NaSbTe2 (R-3m) by PET-OMAD-S (machine-learned potential) (remark: without LO-TO splitting) => highest zone-center phonon frequency 164 cm-1
In2AlP3 (Imm2) by HSE06@PBE => calculated smallest direct gap 2.116 eV
intermetallic MgBe (Pmma) by DFT (PBEsol) => density of states within about 0.4 eV of the Fermi level 0.240 states/eV per atom, highest zone-centre vibration of the computed cell 427.3 cm⁻¹
CN2VZr2 (P-3m1) by DFT (r2SCAN) (remark: doubtful) => calculated band gap 0.00 eV
Be2C (Fm-3m), +1.6% uniaxial strain along [111] by PET-OMAD-S+D3(BJ) (machine-learned potential) => volume 6.6 Å³/atom; vs observed: unstrained Be2C (Fm-3m): volume 6.77 Å³/atom (diffraction)
B2PSb (P-4m2) by PBEsol+D3(BJ) (remark: doubtful: it includes the strain energy of another functional's geometry) => energy of mixing from BP and BSb in the F-43m structure 123.3 meV/atom
δ′-Al3Li by DFT (PBEsol) => bulk modulus 67 GPa
fcc Ca (Fm-3m), +2% biaxial strain parallel to (111), zero out-of-plane strain by DFT (PBEsol) (remark: doubtful) => Drude plasma energy (in the basal plane) 4.188 eV
Al2AsGaP2 (I-4m2) by DFT (r2SCAN) => volume 21.3 Å³/atom
rock-salt BaS, +1% biaxial strain parallel to (001), zero out-of-plane strain by PBE+D3 (remark: doubtful) => mean electron effective mass 0.41 m_e
lanthanum iridium boride LaIr3B2 (P6/mmm) by DFT (PBE) => density of states within about 0.2 eV of the Fermi level 0.376 states/eV per atom
3C-Ag by DFT (r2SCAN) => volume 17.3 Å³/atom; vs observed: volume 16.87 Å³/atom (diffraction)
HgZnSeTe (R3m) by DFT (LDA) (remark: without LO-TO splitting) => highest zone-center phonon frequency 182 cm-1
zinc-blende InP, +1.2% axial strain in the [111] direction by mBJ => mean electron effective mass 0.12 m_e; vs observed: unstrained InP (F-43m): electron mass 0.077 m_e (conductivity)
N2SiZn (R3m) by PBE+D3(BJ) => hole mass (harmonic mean over directions) 0.588 m_e, shear modulus (Hill average) 91.11 GPa, Young's modulus (Hill average) 233.6 GPa, elastic constant C11 324.7 GPa, elastic constant C12 113.8 GPa
titanium aluminum nitride TiAlN2 (P-4m2) by DFT (PBEsol) => volume 11.3 Å³/atom